Simulation summary

With N12, we obtain for CdHg4Se5 (No. 82) a stiffness matrix element C44 of 22.75 GPa, a Hill-averaged Poisson ratio of 0.352, a longitudinal acoustic velocity (polycrystalline average) of 3.003 km/s, a S-wave velocity of the polycrystalline material of 1.435 km/s and a θ_D from the mean sound velocity of 155.8 K.
Calculations on NbW2CN2 (Amm2) with PET-OMAD-S (machine-learned potential) yield a wavenumber of the lowest-lying optical phonon at the Brillouin zone centre (negative if imaginary) of 124.9 cm-1.
Calculations on BaSr2Cd2O5 (No. 12) with MACE-MPA-0+D3(BJ) (machine-learned potential) yield a volume of 16.2 Å^3/atom.
Calculations on Rb4Na2PAs (No. 187) (lattice fixed to that of K4Na2PAs) with r²SCANh yield a calculated electronic band gap of 1.24 eV.
Calculations on D019 Ti3In (P63/mmc) with DFT (LDA) (remark: doubtful: it includes the strain energy of another functional's geometry) yield a ΔH_f of -0.18 eV/atom.
With AM05+U, we obtain for CuCrO2 (Cmcm) (at 3 GPa) a maximum local spin moment of 2.930 μ_B. In experiments on CuCrO2 (R-3m) at ambient pressure, the ordered moment is 2.8 μB (single crystal, for Cr, 5 K, neutron diffraction).
With DFT-r2SCAN, we obtain for BaGa4Zn3 (No. 123) a N(E) within ~0.2 eV of E_F of 0.375 states/eV per atom.
Calculations on NiCoSe2 (No. 166) with MS-PBEl yield a volume of 18.2 Å^3/atom.
Calculations on HfTi2SnC4 (P3m1) with DFT (LDA) yield a calculated E_g (direct) of 0.853 eV.
Calculations on WTiSi3C5 (No. 156) (uniaxial strain ∥ [11-20]: -0.8%) with SevenNet-l3i5 (machine-learned potential) yield a volume of 11.5 Å^3/atom.
With r²SCAN+SOC, we obtain for L10 MnAl a N(E) within ~0.2 eV of E_F of 0.510 states/eV per atom, a maximum local spin moment of 2.842 μ_B and a magnitude of the largest atomic orbital magnetic moment of 0.013 μ_B. In the lab, MnAl (τ, P4/mmm) shows an ordered moment of 1.94 μB (for Mn).
With HISS, we obtain for Zn2SnSiAs4 (No. 121) (under biaxial strain of -0.8% in the (001) plane) a calculated E_g (direct) of 1.222 eV, an elastic strain energy of 1.147 meV per atom and an average in-plane stress (tensile positive) of -1.011 GPa.
Calculations on Cs3RbAu2P2 (No. 6) (under biaxial strain of +3% in the (001) plane) with DFT-r2SCAN yield a wavenumber of the lowest-lying optical phonon at the Brillouin zone centre (negative if imaginary) of 17.33 cm-1.
With MACE-MPA-0 (machine-learned potential), we obtain for NiV2O6 (No. 12) a volume of 13.5 Å^3/atom. When NiV2O6 (P-1) is measured, the volume is 10.88 Å³/atom (diffraction).
Calculations on In5GaP2Sb4 (No. 8) with PET-MAD-S 1.6 (machine-learned potential) yield a bulk modulus B of 49 GPa.
Calculations on Rh2CuGe (No. 225) with PET-OMat-S (machine-learned potential) yield a wavenumber of the lowest-lying optical phonon at the Brillouin zone centre (negative if imaginary) of 164.6 cm-1.
With r²SCAN+D3(BJ)-ATM, we obtain for Na3SbS2Se2 (No. 42) a static k value of 11.8.
With DFT-r2SCAN, we obtain for AgCu2SbO4 (No. 121) (remark: doubtful: it relaxed to a cell whose proportions differ from the given one's by over 8%; without LO-TO splitting) a maximum zone-center phonon frequency (no LO-TO splitting) of 608 cm-1.
Calculations on Zr4IrCu (Cmmm) with DFT (LDA) yield a volume of 18.2 Å^3/atom.
Calculations on GaSbAs2 (R-3m) with DFT-PBEsol yield a bulk modulus B of 78 GPa.
With DFT-r2SCAN, we obtain for LaScAl2 (Fm-3m) a N(E) within ~0.2 eV of E_F of 0.393 states/eV per atom, a mean magnitude of the group velocity on the Fermi surface of 4.809 10⁵ m/s, a Drude ħω_p (rms average over x, y and z) of 3.623 eV and a directionally averaged resistivity–mean free path product of 22.52 10⁻¹⁶ Ω m².
With MS0, we obtain for CsLuSe2 (No. 164) a ΔH_f of -1.76 eV/atom.
With DFT-HSE06, we obtain for ScIr3 (No. 221) (lattice fixed to that of TiIr3) a N(E) within ~0.2 eV of E_F of 0.757 states/eV per atom and a mean magnitude of the group velocity on the Fermi surface of 4.818 10⁵ m/s.
With SevenNet-l3i5 (machine-learned potential), we obtain for YCoH6 (R-3m) a stiffness matrix element C44 of 20.28 GPa, a Hill-averaged Poisson ratio of 0.356, a longitudinal acoustic velocity (polycrystalline average) of 5.504 km/s, a S-wave velocity of the polycrystalline material of 2.604 km/s and a θ_D from the mean sound velocity of 449.4 K.